triclinic CuClI (No. 2), 54% unlike-species pairs, P1̄ ordering / DFT-PBEsol / density of states within about 0.4 eV of the Fermi energy 0.533 states/eV per atom
monoclinic In₂Al₄N₃As₃ (No. 8) / DFT-PBEsol / ΔEf -0.45 eV per atom
orthorhombic Hf₄Fe₄Au₂Rh₂AlIn₃ (No. 42) / PET-OMat-S (machine-learned potential) (remark: without LO-TO splitting) / highest phonon wavenumber at q = 0 (without LO–TO splitting) 277 1/cm
delta-GaSe (No. 186) / r2SCAN+D3(BJ) / calculated Eg (direct) 1.431 eV; vs expt.: GaSe (P63mc): band gap 2.3 eV (film, 3 layers, 77 K, scanning tunnelling spectroscopy)